Mo2C in Pbcn, a < c < b | DFT-r2SCAN | cell parameter a 4.723 angstrom | b-axis length 6.052 angstrom | c-axis lattice parameter 5.210 angstrom; vs measured: a = 4.733, b = 6.029, c = 5.205 Å (orthorhombic beta phase, 300 K, Pbcn setting, powder XRD, on the paper's own axes)
layered hexagonal (held flat) ZnO with Mg on 75% of the cation sites, stress-free, one quasi-random Mg36Zn12O48 cell | DFT-r2SCAN (remark: not checked against measurements) | a-axis lattice constant 3.475 angstrom | c-axis lattice parameter 4.234 angstrom
polar orthorhombic (Pca21) HfO2 with La on 6.25% of the cation sites, Ce on 3.12% of the cation sites and compensating vacancies on 1.56% of the O sites, stress-free, one quasi-random Hf29La2CeO63 cell | DFT (LDA) (remark: not checked against measurements) | a-axis lattice constant 5.214 angstrom | b-axis length 5.015 angstrom | c-axis lattice parameter 5.066 angstrom
layered hexagonal (held flat) GaN with Mg on 4.17% of the cation sites and Zr on 4.17% of the cation sites, stress-free, one quasi-random Ga44Mg2Zr2N48 cell | DFT (LDA) (remark: not checked against measurements) | a-axis lattice constant 3.309 angstrom | c-axis lattice parameter 4.646 angstrom
wurtzite AlN with Y on 16.7% of the cation sites, (0001) film at -1% biaxial strain, one quasi-random Al40Y8N48 cell | DFT-PBEsol (remark: not checked against measurements) | a-axis lattice constant 3.198 angstrom | c-axis lattice parameter 5.116 angstrom
wurtzite GaN | DFT-r2SCAN | cell parameter a 3.189 angstrom | c-axis lattice parameter 5.193 angstrom; vs measured: a = 3.189, c = 5.186 Å (hexagonal)
rutile-phase TiO2 containing 1 Al and 1 Ta in place of Ti atoms per 8 formula units, lowest-energy configuration found, (110) film under 0% biaxial strain, space group Cm, ideal rutile axes with a ≤ b | DFT-PBEsol (remark: not checked against measurements; for one orientation of the dopants) | a-axis lattice constant 4.592 angstrom | cell length b 4.592 angstrom | c-axis lattice constant 2.949 angstrom | V/Z 31.10 Å3 | greatest deviation of any interaxial angle from 90° 0.2 °
Ca4Ti3O10 member of the Ruddlesden-Popper homologous series, P21/c, zero stress, ideal RP cell axes, a ≤ b | r²SCAN+rVV10 (remark: the Ruddlesden-Popper cell can't hold tilts that may lower it) | a-axis lattice constant 3.820 angstrom | cell length b 3.820 angstrom | c-axis lattice constant 26.999 angstrom | V/Z 196.93 Å3